First-principles data

[HISS] Pb2SeTe (I41/amd), (110) surface, 8.9 Å film: calculated smallest direct gap = 1.686 eV [experiment: bulk PbSe0.5Te0.5 (alloy, Fm-3m): band gap = 0.3 eV (300 K, optical gap)]
[r2SCAN] Sr4PdZn3 (Pmm2), neutral Sr vacancy (next to 2 Pd and 4 Zn), 32-atom cell: electronic density of states near the Fermi level (within about 0.4 eV) = 0.641 states/eV per atom
[r2SCAN+D3(BJ)] HfZrH4S4 (C2/m) (remark: doubtful): effective mass of electrons = 0.64 m₀
[PBEsol] orthorhombic CsRb₄Br₅ (Immm, #71): lowest Γ-point phonon frequency excluding acoustic modes (imaginary reported as negative) = 27.89 cm-1
[r2SCAN] Sr2InAuN2 (P4mm): electronic density of states near the Fermi level (within about 0.4 eV) = 0.672 states/eV per atom, alloy formation enthalpy from the P4/nmm parent compounds SrInN and SrAuN = -47.56 meV/atom
[r2SCAN+rVV10] Cd4GaP7 (P1), close pair (remark: doubtful: it includes the strain energy of another functional's geometry): pair interaction energy E_int (negative values indicate attraction) = 0.002 eV
[r2SCAN] (010)-oriented orthorhombic CdZnO₂ surface (Cmc2₁, #36), film thickness 12.6 Å: EA = 5.19 eV
[r2SCAN] orthorhombic Mg₁₄YSn (Amm2, #38), Ag-on-Mg substitution (Ag_Mg) (site 4 of 7), 1 out of 42: lattice parameter a = 10.35 Å, cell length b = 6.275 Å, lattice parameter c = 11.36 Å, average nearest-neighbor distance at the 12-coordinate dopant site = 3.135 Å, volume change per atom = -0.965 %
[r2SCAN+D3(BJ)] Ta2WMoP4 (P-6m2), neutral P vacancy (next to 3 Mo and 3 Ta), 32-atom cell: electronic density of states near the Fermi level (within about 0.4 eV) = 0.465 states/eV per atom
[PBEsol] tetragonal FeF₃ (iron(III) fluoride) (I4₁/amd, #141), Mn-on-Fe substitution (Mn_Fe), 1 out of 8: net μ_spin per cell = 1 Bohr magnetons, largest atomic spin magnetic moment = 3.957 Bohr magnetons
[r2SCAN] (110)-oriented tetragonal MgLa₂Zn surface (P4/mmm, #123), film thickness 5.3 Å: electronic density of states near the Fermi level (within about 0.2 eV) = 0.846 states/eV per atom
[HSE06] (10-10)-oriented trigonal V₂Mo₃Cr₄ surface (P-3m1, #164), film thickness 14.5 Å: calculated bandgap = 0.00 eV
[HSE06] monoclinic Mg₃Pb₅S₇Se (Cm, #8), Cl-on-S substitution (Cl_S) (site 7 of 7), 1 out of 21: calculated largest eigenvalue gap in the neighborhood of the Fermi level = 0.223 eV, calculated occupied-unoccupied gap = 0.000 eV
[HSE06] Ca2LaInSe4 (P2/m): calculated bandgap = 0.41 eV
[SOGGA11] rocksalt strontium oxide, W-on-Sr substitution (W_Sr), 1 out of 16: substitutional energy = 6.55 eV
[r2SCAN+D4] orthorhombic MgS (magnesium sulfide) (Pmmn, #59), Bi-on-Mg substitution (Bi_Mg) (site 2 of 2), 1 out of 24 (remark: doubtful: the result may have an error that comes from the set-up or the analysis): largest atomic spin magnetic moment = 0.308 Bohr magnetons
[PBEsol] (001)-oriented tetragonal MgNi₄As₂ surface (P4₂/mnm, #136), film thickness 5.5 Å: electronic density of states near the Fermi level (within about 0.2 eV) = 0.824 states/eV per atom
[PBEsol] orthorhombic Ca₁₂Sn₂SiGeO₄ (Pmm2, #25): V/N = 21.1 Å3/atom
[r2SCAN] (001)-oriented orthorhombic YbAuIn₂ surface (Cmcm, #63), film thickness 15.0 Å: electron work function = 4.13 eV
[optPBE-vdW] In5Ga2P5As2 (Imm2), neutral In vacancy (site 3 of 5), 28-atom cell, from the pure elements (remark: doubtful: it includes the strain energy of another functional's geometry): formation energy = 2.54 eV
[r2SCAN] orthorhombic Pb₃SnSe₄ (Pmn2₁, #31), Sb-on-Pb substitution (Sb_Pb) (site 1 of 2), 1 out of 12: lattice parameter a = 12.34 Å, cell length b = 6.173 Å, lattice parameter c = 6.173 Å, average nearest-neighbor distance at the 6-coordinate dopant site = 3.045 Å, volume change per atom = -0.118 %
[r2SCAN-L] monoclinic ZrSn₄S₂Se₈ (Cm, #8), isolated sheet, 2 ML: EA = 5.54 eV
[rev-vdW-DF2] (001)-oriented cubic tantalum carbide surface, film thickness 4.4 Å (remark: doubtful: it includes the strain energy of another functional's geometry): E_surf = 2.12 J/m2 [experiment: TaC (phase not stated): mean surface energy = 1.29 J/m² (1373 K)]
[SevenNet-l3i5 (machine-learned potential)] orthorhombic TiCo₃Al₂ (Cmmm, #65), neutral missing Al atom (V_Al) (site 2 of 3), 36-site supercell, all Δμ = 0 relative to the elemental phases: formation energy = 2.92 eV
[HLE16] tetragonal Mg₈S₆TeSe (I-42m, #121): hole conductivity effective mass (directional harmonic mean) = 1.115 m₀, median of the optical transition energies = 7.791 eV
[PBEsol] cubic Ti₆CSb₂ (Fm-3m, #225): lowest Γ-point phonon frequency excluding acoustic modes (imaginary reported as negative) = 101.1 cm-1
[PBEsol] Y5CS5 (C2/m), (010) surface, 8.1 Å film: electronic density of states near the Fermi level (within about 0.2 eV) = 0.325 states/eV per atom
[PBEsol] tetragonal Co₃Pd₅ (P4/mmm, #123), Ir-on-Co substitution (Ir_Co) (site 2 of 2), 8.33% Ir-doped: lattice parameter a = 2.669 Å, lattice parameter c = 14.91 Å, average nearest-neighbor distance at the 12-coordinate dopant site = 2.657 Å, volume change per atom = 0.897 %
[BEEF-vdW] monoclinic Ti₅Mo₃C₂N₂ (C2, #5), neutral missing N atom (V_N), 36-site supercell, all Δμ = 0 relative to the elemental phases (remark: doubtful: it includes the strain energy of another functional's geometry): formation energy = 3.19 eV
[PBEsol] tetragonal Y₂Pt₂Bi (P4/mbm, #127), Hf-on-Y substitution (Hf_Y), 1 out of 12 (remark: doubtful): electronic density of states near the Fermi level (within about 0.4 eV) = 0.421 states/eV per atom
[r2SCAN+SOC] monoclinic Au₆Ag₂In (C2/m, #12) (remark: doubtful): electronic density of states near the Fermi level (within about 0.2 eV) = 0.244 states/eV per atom
[r2SCAN] SrMg2PtGe (I4mm), (100) surface, 6.6 Å film: mean nearest-neighbour distance = 2.684 Å, z_max − z_min of the slab's atomic positions = 4.816 Å, minimum atomic pair distance r_min = 2.419 Å